Computed values

| compound | space group | case | method | remark | result | expt. |
|---|---|---|---|---|---|---|
| Br6 Cs2 Hg1 Pb1 | P4/mmm | at 1.5 GPa | GGA-PBE | - | volume 37.5 Å³/atom | - |
| ordered HfGe0.5Si1.5 | C2 | - | LDA | - | density of electronic states g(E) within roughly 0.2 eV on either side of the Fermi level 0.299 states/eV per atom | - |
| cubic TaC | - | under uniaxial strain of -1.5% in the [001] direction | GGA-PBEsol | - | density of electronic states g(E) within roughly 0.2 eV on either side of the Fermi level 0.310 states/eV per atom; average v_F 9.653 10⁵ m/s; E_strained − E_unstrained 6.580 meV/atom; uniaxial stress (+ tensile, − compressive) -12.90 GPa | - |
| Ag1 Au1 | R-3m | - | GGA-PBE | - | enthalpy of formation -0.05 eV atom⁻¹ | Ag0.5Au0.5 (alloy, Fm-3m): formation enthalpy -0.95 kcal/mol (solid solution) |
| Ga1 La1 Mg1 | P-62m | lattice fixed to that of MgGdGa | GGA-PBEsol | doubtful | density of electronic states g(E) within roughly 0.2 eV on either side of the Fermi level 0.391 states/eV per atom | - |
| ordered InP0.75Sb0.25 | Amm2 | - | GGA-PBE | - | enthalpy of formation -0.16 eV atom⁻¹ | - |
| Mg4 N4 V1 | P-43m | - | GGA-PBEsol | - | stiffness matrix element C44 73.62 GPa; largest single-site spin moment (m_max) 0.970 Bohr magnetons; Voigt-Reuss-Hill Poisson ratio ν_VRH 0.254; aggregate compressional wave velocity V_P 8.743 km s⁻¹; polycrystalline transverse sound velocity 5.022 km s⁻¹; Debye temperature Θ_D from the average sound velocity 723.1 K | - |
| Mn1 Ni5 Pt6 | P4/mmm | biaxially strained by +2% in the (001) plane | GGA-PBE | - | ε_⊥ (normal to the (001) plane) -2.690 % | - |
| SnCd2S3 | I4/mmm | - | PET-OMAD-S (machine-learned potential) | - | lowest zone-center optical phonon frequency (negative if imaginary) 45.32 cm-1 | - |
| alpha-Ga4GeO8 | C2/m | [010]–[001] shear strain: +6.75% | r²SCAN | - | directional harmonic mean hole mass ⟨1/m_h*⟩⁻¹ 3.103 m_0; E_strained − E_unstrained 14.05 meV/atom; shear stress τ 5.985 GPa | - |
| Au1 F1 O1 Pb1 | P4/nmm | - | GGA-PBE | - | enthalpy of formation -0.79 eV atom⁻¹ | - |
| Al4 Ta1 W1 | Imma | - | MACE-MPA-0 (machine-learned potential) | - | lowest zone-center optical phonon frequency (negative if imaginary) 61.23 cm-1 | - |
| Ba1 Co4 F16 Sr3 | Cm | - | PBE+U | - | unit-cell edge length a 18.63 Å; cell parameter along the b axis 4.081 Å; length of lattice vector c 11.66 Å; angle between the a and c axes of the conventional cell 127.3 degrees | - |
| 4H-SiC | P63mc | -2.4% biaxial strain in the (0001) plane, other dimensions held | GFN1-xTB (tight binding) | - | m_e* 0.53 m_0 | unstrained SiC (4H, P63mc): electron mass 0.36 m_e (300 K) |
| Bi-IV | - | biaxially strained by -0.5% in the (001) plane | PET-OMat-S (machine-learned potential) | - | volume 32.2 Å³/atom | unstrained Bi (R-3m): volume 34.99 Å³/atom (4 K, diffraction) |
| ordered Sn0.5Ge0.5O2 | P-421m | [100]–[001] shear strain: +1.12% | GGA-PBEsol | - | mean nearest-neighbour distance 1.926 Å; d_min(Ge–first shell) 1.898 Å; maximum first-shell Ge–neighbour separation r_max 1.950 Å | - |
| AlB3N4 | Imm2 | - | PBE+D3(BJ) | - | m_e* 0.68 m_0 | - |
| Mg4AlNbO8 | I-4 | - | GGA-PBE | - | stiffness matrix element C33 134.9 GPa; stiffness matrix element C44 54.26 GPa | - |
| Al2 Pt1 Rh1 | P4/mmm | - | r²SCAN | - | volume 13.8 Å³/atom | - |
| Cu1 Na1 Se1 | P4/nmm | - | WC | - | lowest zone-center optical phonon frequency (negative if imaginary) 45.07 cm-1 | - |
| Mo1 Re1 Se8 W2 | P3m1 | at 6 GPa | PBE+D3(BJ) | - | calculated E_gap 0.00 eV | - |
| Ge1 Rh1 | Pnma | - | PET-OMAD-S (machine-learned potential) | - | volume 14.8 Å³/atom | volume 15.01 Å³/atom (diffraction) |
| B4 Fe1 Pt3 | Cm | - | PW91 | - | total magnetic moment per atom 0.04 μB per atom | - |
| Cd1 Ge1 S2 | I4/mcm | under uniaxial strain of +2.25% in the [001] direction | PBE+D3(BJ) | - | calculated E_gap 0.00 eV | - |